First-principles data

Calculations on Ag1 Se1 Sn1 Te1 in No. 160 with GGA-PBE yield a volume of 25.7 Å³ per atom.
With GGA-PBE, we obtain for Ag1 Cu1 Ge1 O3 in No. 25 a density of 5.995 g/cm³, a mean distance to the nearest neighbour of 1.926 Å, a lattice constant a of 3.067 Å, a lattice constant b of 11.43 Å, a lattice constant c of 4.615 Å and a mean distance from the Cu site to its 3 nearest neighbours of 2.011 Å.
With GGA-PBEsol, we obtain for Hf1 O8 Si1 Ti2 in No. 6 (-1.5% axial strain in the [010] direction) a mean electron mass of 1.02 electron masses.
Calculations on HfTi3Si4 in Pmc21 with PET-MAD-S 1.6 (machine-learned potential) yield a volume of 15.4 Å³ per atom.
With r²SCAN, we obtain for Fe4 Mn3 O12 Sr1 in No. 71 a largest spin moment on one atom of 3.960 μB.
With PET-OMat-S (machine-learned potential), we obtain for RuCuAl6 in P-6m2 an elastic constant C44 of 32.64 GPa.
Calculations on Co2 In1 Zr2 in No. 127 with GGA-PBEsol yield a density of 8.400 g/cm³, a mean distance to the nearest neighbour of 2.630 Å, a lattice constant a of 7.094 Å, a lattice constant c of 3.261 Å and a mean distance from the Co site to its 9 nearest neighbours of 2.674 Å. Experiment gives Co2 In1 Zr2 (P4/mbm) a = 7.205, c = 3.316 Å (powder, X-ray diffraction).
Calculations on wurtzite mercuric sulfide in No. 186 (-3.6% axial strain in the [11-20] direction) with BLYP yield an energy relative to the unstrained cell of 4.419 meV/atom and a uniaxial stress, positive in tension of -1.351 GPa.